- Al3F14Na5 (P4/mnc): rVV10 calculated min. direct gap 6.42 eV
- B1 yttrium mononitride, geometry optimized with r2SCAN: G0W0 from HSE06 calculated min. direct gap 1.89 eV [experimental value: smallest direct gap = 1.45 eV (powder, optical absorption edge)]
- rutile magnesium difluoride (P4_2/mnm): HSEsol calculated min. direct gap 9.43 eV [experimental value: band gap = 12.2 eV]
- AsRb3S11Ta2 (Cc), cell and ions relaxed in r2SCAN+rVV10: PBE0 calculated min. direct gap 3.57 eV [experimental value: optical gap = 2.21 eV (powder, electronic absorption spectroscopy)]
- InNaSe2 (R-3m): PBE0 calculated min. direct gap 2.78 eV
- scheelite-type CaMoO4 (I41/a), on the r2SCAN structure: QSGW with the vertex calculated min. direct gap 6.54 eV [experimental value: band gap = 4.76 eV (single crystal, optical absorption edge)]
- mercurous sulphate (Hg2SO4) (P2/c): vdW-DF2 calculated min. direct gap 2.16 eV
- alpha-stannous oxide: vdW-DF3-opt2 calculated min. direct gap 2.06 eV [experimental value: smallest direct gap = 2.5 eV]
- BaCuFSe (P4/nmm), geometry optimized with r2SCAN: DD-RSH-CAM with spin-orbit coupling calculated min. direct gap 3.32 eV [experimental value: optical gap = 3.0 eV (at about 300 K)]
- tin hexaselenohypodiphosphate (Sn2P2Se6) (P2_1/c), cell and ions relaxed in r2SCAN+rVV10: G0W0 from HSE06 calculated min. direct gap 2.24 eV [experimental value: band gap = 1.73 eV (single crystal)]
- pyrite-type zinc disulfide, geometry optimized with r2SCAN: an optimally tuned hybrid with spin-orbit coupling calculated min. direct gap 3.09 eV
- chalcopyrite MgSiP2 (I-42d), on the r2SCAN structure: an optimally tuned hybrid calculated min. direct gap 2.22 eV [experimental value: band gap = 2.03 eV (chalcopyrite)]